Simulation summary

ZrB<sub>12</sub> (Fm-3m), ε<sub>biax</sub> = +2.4% in the (111) plane | PBEsol | lowest ω<sub>opt</sub>(Γ) (< 0 if imaginary) 168.2 1/cm
Ti<sub>3</sub>Se<sub>4</sub> (C2/m) | HSE06 (remark: doubtful) | theoretical band gap E<sub>g</sub> 0.00 eV [experimental value: band gap 0 eV (metallic, no gap)]
POCl<sub>3</sub> (Pmn2<sub>1</sub>) | MACE-MPA-0+D3(BJ) (machine-learned potential) (remark: doubtful: it relaxed to a cell whose proportions differ from the given one's by over 8%) | E<sub>f</sub> -1.27 eV per atom [experimental value: POCl3 (phase not stated): formation enthalpy -628.9 kJ/mol (298 K)]
ordered TlGaSe<sub>1.5</sub>S<sub>0.5</sub> (Fmm2) | LDA | hole effective mass (harmonic mean over directions) 0.631 mₑ
Cu<sub>4</sub>Ge (P4/nbm) | PBEsol | average volume per atom 13.2 Å3/atom
Mn<sub>3</sub>Co<sub>4</sub>Ga (P4/mmm) | mBEEF (remark: doubtful: it includes the strain energy of another functional's geometry) | E<sub>f</sub> -0.20 eV per atom
CuAgCdGeSe<sub>2</sub>Te<sub>2</sub> (P1), +1% [010] uniaxial strain | HSE06 | theoretical band gap E<sub>g</sub> 0.66 eV
MgSn<sub>3</sub>N<sub>4</sub> (Pm-3m) | HISS+SOC | ν<sub>VRH</sub> 0.272 | polycrystalline P-wave velocity 6.632 km s⁻¹ | transverse acoustic velocity v<sub>T</sub> in polycrystalline form 3.710 km s⁻¹ | Debye temperature from elastic wave velocities 531.2 K
MgZrTe<sub>2</sub> (P6<sub>3</sub>/mmc) | r²SCAN | bulk modulus 69 GPa
Rb<sub>2</sub>TaBr<sub>2</sub>I<sub>4</sub> (I4/mmm) | PBEsol (remark: doubtful: a missing or small moment may come from starting with too little spin, or none) | N(E) within ~0.2 eV of E<sub>F</sub> 0.856 states/eV per atom
CuCo5 (Cmmm) | HISS | theoretical band gap E<sub>g</sub> 0.00 eV
Mn<sub>5</sub>Ga<sub>6</sub> (Immm) | HSE06 (remark: doubtful: it relaxed to a cell whose proportions differ from the given one's by over 8%) | average volume per atom 16.6 Å3/atom